Simulation summary

Crystal & Symmetry & Case & Method & Remark & Calculated band gap [eV] & experiment \\
\hline
Ga2AlSb3 & I-4m2 & - & DFT (LDA) & - & 0.00 & - \\
GeO$_{4}$Zr & Cmmm & - & PBEsol0 & - & 3.77 & - \\
NiRb$_{2}$Te$_{2}$ & Immm & +2% uniaxial strain along [010], other dimensions held & RPBE & - & 0.40 & - \\
WMoSe4 & Cc & - & PBE0@PBE & - & 2.05 & Mo0.5W0.5Se2 (monolayer, P63/mmc): optical gap = 1.57 eV (monolayer, 300 K, photoluminescence) \\
layered hexagonal aluminium nitride & - & - & GW (G0W0 from PBE) & - & 4.74 & AlN (hexagonal): band gap = 6.2 eV (300 K, direct) \\
O$_{2}$S$_{2}$TiZr & Cmmm & - & DFT-PBEsol & - & 0.00 & - \\
N$_{2}$O$_{3}$Zr$_{3}$ & Cmcm & -1% uniaxial strain along [001] & DFT-PBE & - & 2.89 & - \\
AsBrMg$_{2}$ & P3m1 & - & PBE+D3(BJ) & - & 0.00 & - \\
BaHfO$_{6}$SrTi & P4/nmm & -2.25% biaxial strain in the (001) plane, other dimensions held & DFT-HSE06 & - & 3.43 & - \\
GeHfO$_{8}$SiTi & I$\bar{4}$m2 & at 10 GPa & PBE0 & - & 3.97 & - \\
ScTiN2 & P4/mmm & at 15 GPa & DFT-r2SCAN & - & 0.00 & - \\
NbS$_{8}$VW$_{2}$ & P3m1 & +2.25% biaxial strain in the (0001) plane & PBE+D3(BJ) & - & 0.00 & - \\
Ba$_{2}$BiO$_{6}$Ta & Amm2 & on the lattice of Pb2BiTaO6 & DFT-r2SCAN & - & 1.39 & Ba2BiO6Ta (R-3): band gap = 3.2 eV (film, 40 nm, optical absorption) \\
AgCu$_{2}$In & P$\bar{3}$m1 & - & DFT-PBEsol & - & 0.00 & - \\
CdMgO$_{4}$Pb$_{2}$ & I4mm & -0.8% biaxial strain in the (001) plane & optB88-vdW & - & 0.35 & - \\
Cd$_{3}$Se$_{2}$Te$_{2}$Zn & Amm2 & -3.6% uniaxial strain along [001] & HSE06@PBE & - & 1.25 & - \\
W2MoO9 & Cmmm & +2.4% biaxial strain in the (001) plane & HSE06@PBE & - & 1.80 & - \\
Cl$_{2}$MgNa$_{4}$Te$_{2}$ & I4/mmm & - & HSE06@PBE & - & 1.43 & - \\
MoSSe$_{7}$W$_{3}$ & P3m1 & -1% biaxial strain in the (0001) plane & PBE0@PBE & - & 1.97 & - \\
HfSe$_{4}$Sn & P$\bar{3}$m1 & - & DFT-HSE06 & - & 0.92 & - \\
SeSnTeZn & Pm & - & DFT-r2SCAN & doubtful: the gap is so narrow that the bands may be crossed or inverted & 0.13 & - \\
scandium sesquitelluride (Sc$_{2}$Te$_{3}$) & - & 2D sheet, +2% uniaxial strain along a shortest lattice vector, other dimensions held & DFT-HSE06 & - & 1.37 & - \\
cubic lead(II) titanate & Pm$\bar{3}$m & at 2.5 GPa & DFT (LDA) & - & 1.45 & - \\
GaAl3As4 & Amm2 & +3% uniaxial strain along [100], other dimensions held & DFT-PBEsol & - & 0.78 & unstrained Ga0.25Al0.75As (alloy, F-43m): band gap = 2.0 eV (300 K, indirect, Schottky barrier photoresponse) \\
Ru3Si2 & P-6m2 & - & LAK & - & 0.00 & - \\
CuY & Pm$\bar{3}$m & at 4 GPa & SCAN & - & 0.00 & CuY (B2 (CsCl type), Pm-3m) at ambient pressure: band gap = 0 eV (a metal, no gap) \\
Ge$_{7}$Si$_{4}$Sn$_{3}$ & R3m & R3m order with 29% unlike pairs & AM05 & - & 0.00 & - \\
rock-salt germanium(II) sulfide & Fm$\bar{3}$m & - & DFT-HSE06 & doubtful: the step to a band edge, which was taken from another method's bands, may not hold here & 0.00 & GeS (orthorhombic layered, Pnma): band gap = 1.69 eV (80 K, optical absorption) \\
AsCaNaO$_{4}$ & Pnma & on the lattice of NaMnAsO4 & HSEsol & - & 5.69 & - \\
HfMn$_{6}$Sn$_{6}$ & P6/mmm & spins alternating (0001) planes & DFT-PBEsol & - & 0.00 & - \\
AlB2-type chromium diboride & - & at 8 GPa & DFT-PBEsol & - & 0.00 & CrB2 (P6/mmm) at ambient pressure: band gap = 0 eV (a metal, no gap) \\
ordered MoS$_{1.5}$Se$_{0.5}$ & P3m1 & -2% uniaxial strain along [0001] & GW (G0W0 from PBE) & doubtful & 0.92 & MoS1.5Se0.5 (alloy, P63/mmc): optical gap = 1.79 eV (1 layer, photoluminescence) \\